Calculated properties

Sr4CaTe5 in I4/mmm, (110) surface, 6.6 Å film
functional: MACE-MPA-0 (machine-learned potential)
surface energy: 0.28 J/m²

Pb2SeTe in Pmmn, neutral Pb antisite on the Te site (Pb_{Te}), 32 atoms/cell
functional: HISS
remark: doubtful
net spin moment of the cell: 2 μB
largest spin moment on one atom: 0.579 μB

PbSnS2 in C2/m, (010) surface, 4.1 Å film
functional: HSE06
ionization energy: 5.16 eV

CuNb2Se6 in C2/m, 2D sheet, 1 ML
functional: r2SCAN+D3(BJ)-ATM
formation energy: -0.63 eV per atom

MgYAu2 in P4/mmm
functional: HSE06
remark: doubtful
density of states within about 0.2 eV of the Fermi level: 0.375 states/eV per atom
mean Fermi velocity: 9.411 10⁵ m/s

magnesium metagermanate ilmenite, substitutional S impurity at the O site (S_{O}), 4.17% S-doped
functional: optB88-vdW
calculated widest gap near the Fermi level: 3.147 eV
calculated gap between filled and empty levels: 3.147 eV
lab value: undoped MgGeO3 (Pbca): optical gap = 5.68 eV (polycrystal, 295 K, diffuse reflectance)

SiS (silicon monosulfide), neutral Si monovacancy (V_{Si}) in a sheet, silicon-rich, 48 atoms/cell
functional: PBEsol
formation energy: 1.33 eV

ZrSnS4 in C2/m, neutral S monovacancy (V_{S}) (next to 2 Sn and 1 Zr), pure-element reservoirs, 36-atom supercell
functional: r2SCAN+D3(BJ)-ATM
formation energy: 2.82 eV

L10 VIr in P4/mmm, substitutional Mo impurity at the vanadium site (Mo_{V}), 1 out of 16
functional: PBEsol
density of states within about 0.4 eV of the Fermi level: 1.021 states/eV per atom

Au3In3Sn in R-3, (0001) surface, 11.3-Å-thick slab
functional: r2SCAN
work function: 4.23 eV

NiSe in P-3m1, sheet, 1 layer
functional: r2SCAN
work function: 4.87 eV

ZnTe (zinc telluride) in Pmmn, (010) surface, 13.2-Å-thick slab
functional: PBEsol+D3(BJ)
ionization energy: 5.10 eV
lab value: ZnTe (F-43m): ionisation energy = 5.79 eV

La2Au2Al in P4/mbm, neutral Au monovacancy (V_{Au}), pure-element reservoirs, 30-atom supercell
functional: SevenNet-0 (machine-learned potential)
remark: doubtful: it relaxed to a cell whose proportions differ from the given one's by over 8%
formation energy: 1.55 eV

In2AlN3 in I-4m2, (100) surface, 10.1-Å-thick slab
functional: HSE06
calculated band gap: 1.63 eV

KNa2Au3P2 in R-3m, neutral P vacancy, 32-atom cell, from the pure elements
functional: HSE06
remark: doubtful: it includes the strain energy of another functional's geometry
formation energy: 2.12 eV

MgScCuZn in F-43m, (110) surface, 4.5-Å-thick slab
functional: v2-sregTM
density of states within about 0.2 eV of the Fermi level: 0.656 states/eV per atom

SrMnCr2O8 in P-3, W substituting for Cr, 1 in 6
functional: CAM-B3LYP
remark: not the ground state
calculated widest gap near the Fermi level: 5.308 eV
calculated gap between filled and empty levels: 5.308 eV
net spin moment of the cell: 15 μB
largest spin moment on one atom: 4.265 μB

MgAgCl3 in R-3
functional: PBEsol
lowest optical phonon at the zone centre (negative if imaginary): 29.79 cm⁻¹

L12 Ni3In, substitutional Sc impurity at the Ni site (Sc_{Ni}), 1 out of 24
functional: r2SCAN+rVV10
density of states within about 0.4 eV of the Fermi level: 0.765 states/eV per atom
spin polarisation near the Fermi level: -37.29 %
net spin moment of the cell: 4.628 μB
largest spin moment on one atom: 0.438 μB

Sr5Ga2 in C2/c
functional: PBEsol
volume: 38.7 Å³ per atom

In3Al2P5 in C2/m, (010) surface, 3.7-Å-thick slab
functional: r2SCAN
ionization energy: 4.95 eV

ZnAlNO in Pmc21, As substituting for O, 1 in 8
functional: DD-RSH-CAM
remark: doubtful
calculated widest gap near the Fermi level: 1.840 eV

C11b Cr2Al, substitutional Nb impurity at the Al site (Nb_{Al}), 1 out of 9
functional: MACE-MPA-0 (machine-learned potential)
substitution energy: 0.43 eV

Hf5Mo5Ge6 in P321, Al substituting for Ge (next to 2 Ge, 5 Hf and 4 Mo), 1 in 12
functional: r2SCAN
substitution energy: 0.37 eV

Ti3Nb3Al10 in Cmmm, neutral Ti antisite on the Al site (Ti_{Al}) (next to 8 Al and 4 Nb), 32 atoms/cell
functional: HSE06
density of states within about 0.4 eV of the Fermi level: 0.405 states/eV per atom

La2RuPt3P4 in P-4m2
functional: HSE06
density of states within about 0.4 eV of the Fermi level: 0.305 states/eV per atom

BaCaZnSe3 in Cmcm, Na substituting for Ca, 1 in 6
functional: HSE06
substitution energy: 3.59 eV

L12 TiAl3 in Pm-3m
functional: PBEsol+DMFT
largest lasting moment of a d shell in the paramagnet: 0.157 μB
largest instantaneous moment of a d shell: 1.655 μB
mass enhancement of the quasiparticles: 1.129

HfTaC2 in P3m1, Mn substituting for Hf (site 1 of 3), 1 in 9
functional: mBEEF
remark: doubtful: it includes the strain energy of another functional's geometry
substitution energy: 4.36 eV

Ta2IrCo2 in P4/mbm
functional: r2SCAN
lattice constant a: 6.784 Å
lattice constant c: 3.008 Å
density: 16.12 g/cm³
mean distance to the nearest neighbour: 2.466 Å
mean distance from Ta to its 6 nearest neighbours: 2.518 Å

SnGe2SiO8 in Cmmm, neutral O vacancy (next to 2 Ge and 1 Sn), 24-atom cell, from the pure elements
functional: BLYP+D3
remark: doubtful: it includes the strain energy of another functional's geometry
formation energy: 3.48 eV

Ca4FeMnNiC5 in Cm
functional: PBEsol
volume: 15.4 Å³ per atom